| formula | space group | case | method | remark | result | experiment |
|---|---|---|---|---|---|---|
| MgZn$_{4}$Se$_{5}$ | No. 160 | - | PBEsol | - | min. optical phonon freq. at Γ (imag. as negative) 32.39 1/cm; mean electronic dielectric constant ε$_{∞}$ 6.846; direction-averaged n(0) 2.616 | - |
| Ca$_{2}$RhAgN | No. 123 | - | r2SCAN+D3(BJ)-ATM | - | cell volume per atom 18.9 A^3/atom | - |
| ZrTe2 | R-3m | at 1.5 GPa | LDA | without LO-TO splitting | highest phonon wavenumber at q = 0 (without LO–TO splitting) 225 1/cm | - |
| Cu$_{2}$MgSnSSe$_{3}$ | No. 8 | - | r2SCAN+rVV10 | - | directional harmonic mean hole mass ⟨1/m$_{h}$*⟩⁻¹ 0.258 m_e | - |
| In$_{6}$BAs$_{7}$ | No. 160 | - | HSE06 | - | ΔE$_{f}$ -0.15 eV atom⁻¹ | - |
| CaAu2Si2 | I4/mmm | - | HISS | - | cell volume per atom 18.8 A^3/atom | volume 18.70 Å³/atom (diffraction) |
| TiMo$_{3}$S$_{4}$Te$_{4}$ | No. 156 | ε_[11$\bar{2}$0] = +1%, uniaxial | r2SCAN+D3(BJ) | - | cell volume per atom 21.9 A^3/atom | - |
| BaAl$_{2}$Se$_{2}$Te$_{2}$ | No. 66 | ε_[100] = -2%, uniaxial | r2SCAN | - | static k value 9.6 | - |
| YAu$_{2}$Mg$_{2}$ | No. 139 | - | optB88-vdW | - | D(E) averaged from about 0.2 eV below to about 0.2 eV above E$_{F}$ 0.529 states/eV per atom | - |
| Mg$_{2}$Rh$_{3}$In | No. 65 | - | HSE06 | - | D(E) averaged from about 0.2 eV below to about 0.2 eV above E$_{F}$ 0.314 states/eV per atom; G$_{VRH}$ 77.10 GPa; VRH-averaged elastic modulus E 196.2 GPa; VRH Poisson's ratio 0.272; longitudinal wave velocity of the polycrystalline aggregate 5.364 km s⁻¹; transverse elastic wave velocity in the polycrystal 3.000 km s⁻¹ | - |
| B20 cobalt monosilicide | - | ε_[111] = +1.5%, uniaxial | HSE06 | - | E$_{strain}$ 2.249 meV per atom; σ$_{uniaxial}$ (tensile > 0) 4.271 GPa | - |
| PbSi4C5 | Imm2 | - | HSE06 | - | cell volume per atom 11.5 A^3/atom | - |
| Hg$_{2}$Zn$_{3}$CdSe$_{6}$ | No. 1 | - | LDA | doubtful: it includes the strain energy of another functional's geometry | ΔE$_{f}$ -0.47 eV atom⁻¹ | - |
| WVSiN | No. 25 | - | PET-MAD-S 1.6 (machine-learned potential) | - | G$_{VRH}$ 141.6 GPa; VRH-averaged elastic modulus E 354.7 GPa; VRH Poisson's ratio 0.252; longitudinal wave velocity of the polycrystalline aggregate 6.722 km s⁻¹; transverse elastic wave velocity in the polycrystal 3.869 km s⁻¹; θ$_{D}$^el 556.5 K | - |
| KAg$_{2}$RhF$_{6}$ | No. 148 | - | sX-LDA | - | theoretical band gap 4.12 eV | - |
| TaAu$_{2}$Al | No. 194 | - | EAM (force field) | doubtful: it relaxed to a cell whose proportions differ from the given one's by over 8% | min. optical phonon freq. at Γ (imag. as negative) 30.15 1/cm | - |